DFT results

| compound | space group | case | experiment | theory | remark | result |
|---|---|---|---|---|---|---|
| W2Nb2SeTe7 | No. 156 | - | - | PET-OMat-S (machine-learned potential) | doubtful: it includes the strain energy of another functional's geometry | E_form -0.3 eV atom⁻¹ |
| RbBe2BO3F2 | No. 155 | under uniaxial strain of -2% in the [0001] direction | unstrained RbBe2BO3F2 (R32): optical gap = 8.18 eV (UV absorption edge) | DFT-PBEsol | - | calculated E_g 6.2 eV |
| CaZnO2 | No. 156 | under biaxial strain of -1% in the (0001) plane | - | rigid-ion Morse (force field) | - | strain energy per atom 1.794 meV atom⁻¹; average of the two in-plane principal stresses (tension taken as positive) -2.588 GPa |
| TiSSe | P-3m1 | - | - | GFN1-xTB (tight binding) | doubtful: it relaxed to a cell whose proportions differ from the given one's by over 8% | V/N 18 Å3/atom |
| wurtzite GaP | No. 186 | - | GaP (F-43m): shear modulus = 55.3 GPa (isotropic average of measured elastic constants), Young's modulus = 140 GPa, Poisson's ratio = 0.31 (single crystal), Knoop hardness = 945 kgf/mm² (300 K) | DFT-PBE | - | Voigt–Reuss–Hill shear modulus 50.77 GPa; VRH-averaged elastic modulus E 124.7 GPa; E − E_ZB 9.64 meV atom⁻¹; ν (Hill average) 0.228; empirically estimated Vickers hardness 7.667 GPa |
| CuAu-I-type MnNi | - | P = 3 GPa | - | DFT (r2SCAN) | doubtful: the run may have ended in a false, metastable or unconverged electronic or spin state | near-Fermi-level density of states (DOS, window half-width ≈ 0.4 eV) 0.571 states/eV per atom; largest single-site spin moment (m_max) 3.679 Bohr magnetons |
| MgPd | No. 221 | with the lattice vectors of MgAu | - | DFT-PBEsol | - | near-Fermi-level density of states (DOS, window half-width ≈ 0.2 eV) 0.476 states/eV per atom; average electron speed at the Fermi level 7.884 10⁵ m/s |
| SrZrCo4Ge4 | No. 12 | under biaxial strain of +0.75% in the (010) plane | - | DFT-PBEsol | - | distance from germanium to the furthest atom in its first coordination sphere 2.595 Å; strain along the (010) plane normal -0.678 % |
| ZrSi2N4 | P21/m | - | - | GFN1-xTB (tight binding) | - | V/N 13 Å3/atom |
| In3Sb | No. 225 | - | - | DFT-PBE | - | near-Fermi-level density of states (DOS, window half-width ≈ 0.2 eV) 0.491 states/eV per atom; average electron speed at the Fermi level 10.58 10⁵ m/s |
| HfTiW2Mo2 | No. 44 | under biaxial strain of +1% in the (001) plane | - | SevenNet-l3i5 (machine-learned potential) | - | V/N 18 Å3/atom |
| HfO2 | No. 29 | under biaxial strain of -0.75% in the (001) plane | - | DFT (LDA) | - | strain energy per atom 1.971 meV atom⁻¹; average of the two in-plane principal stresses (tension taken as positive) -3.991 GPa |
| wurtzite CdSe | P63mc | at 6 GPa | CdSe (P63mc) at ambient pressure: volume = 28.05 Å³/atom (diffraction) | DFT (LDA) | - | V/N 25 Å3/atom |
| Al3V3As8 | No. 146 | - | - | DFT-PBEsol | - | net spin moment 0.6 μ_B/atom |
| TaNbIr2 | No. 123 | - | - | optB88-vdW | doubtful | average electron speed at the Fermi level 5.154 10⁵ m/s |
| CeAu4Si2 | No. 65 | - | - | LDA (VWN) | - | calculated E_g 0.0 eV |
| CSi3 | No. 115 | - | - | DFT-PBEsol | - | ρ 2.741 g cm⁻³; ⟨d_NN⟩ 2.052 Å; lattice constant a 3.412 Å; unit-cell parameter c 5.009 Å; mean C-site bond distance (CN = 4) 1.978 Å |
| SnGeSb4Se8 | No. 8 | under biaxial strain of +3% in the (010) plane | - | DFT-PBEsol | - | distance from antimony to the furthest atom in its first coordination sphere 3.378 Å; strain along the (010) plane normal -0.405 % |
| Rh4PAs | R-3m | - | - | PET-OMat-S (machine-learned potential) | - | V/N 15 Å3/atom |
| C54 TiSi2 | - | under uniaxial strain of +1.5% in the [100] direction | unstrained TiSi2 (face-centred orthorhombic, Fddd): band gap = 0 eV (a metal, no gap) | DFT-PBE | - | calculated E_g 0.0 eV |
| HfSi5N8 | No. 82 | - | - | GFN1-xTB (tight binding) | without LO-TO splitting | top zone-centre optical mode 855 cm^-1 |
| RuCo2NiSi8 | No. 65 | P = 2.5 GPa | - | DFT-PBEsol | - | V/N 13 Å3/atom |
| CsTlTiF6 | No. 156 | - | - | DFT (LDA) | doubtful | hole effective mass (harmonic mean over directions) 2.658 m_0 |
| Li3VS4 | P-43m | - | - | HSEsol | - | calculated E_g 3.0 eV |
| WMo | R3 | +0.5% uniaxial strain along [1-100] | - | DFT-PBE | - | unit-cell parameter c 8.742 Å; ρ 14.33 g cm⁻³; ⟨d_NN⟩ 2.603 Å; min. W–1NN distance 2.528 Å; distance from tungsten to the furthest atom in its first coordination sphere 3.118 Å; avg. transverse strain ε_T -0.167 % |
| HfTiO4 | No. 31 | strained +2.25% in shear between [001] and [010] | - | PET-MAD-S 1.6+D3(BJ) (machine-learned potential) | - | strain energy per atom 0.295 meV atom⁻¹; shear stress τ 0.261 GPa |
| TiMoS2Te2 | No. 187 | under biaxial strain of +1.5% in the (0001) plane | - | PBE+D3(BJ) | - | near-Fermi-level density of states (DOS, window half-width ≈ 0.2 eV) 0.627 states/eV per atom; spin polarization near the Fermi level 36.89 %; largest single-site spin moment (m_max) 0.211 Bohr magnetons; strain energy per atom 4.123 meV atom⁻¹; average of the two in-plane principal stresses (tension taken as positive) 2.225 GPa |
| LaNiAl2 | No. 65 | - | - | LAK | - | near-Fermi-level density of states (DOS, window half-width ≈ 0.2 eV) 0.660 states/eV per atom |
| Hf3Mo3CN5 | No. 10 | - | - | DFT-PBEsol | - | ρ 11.64 g cm⁻³; ⟨d_NN⟩ 2.142 Å; lattice constant a 5.386 Å; unit-cell edge length b 3.123 Å; unit-cell parameter c 7.682 Å; interaxial angle β in the conventional cell 91.04 deg |
| PbMg2SSe2 | No. 164 | - | - | PET-OMat-S (machine-learned potential) | - | V/N 23 Å3/atom |
| NaCdFeF6 | P321 | - | - | DFT (r2SCAN) | - | largest single-site spin moment (m_max) 4.290 Bohr magnetons |
| 2H-ZnS | - | - | volume = 19.81 Å³/atom (diffraction) | Stillinger-Weber (force field) | - | V/N 20 Å3/atom |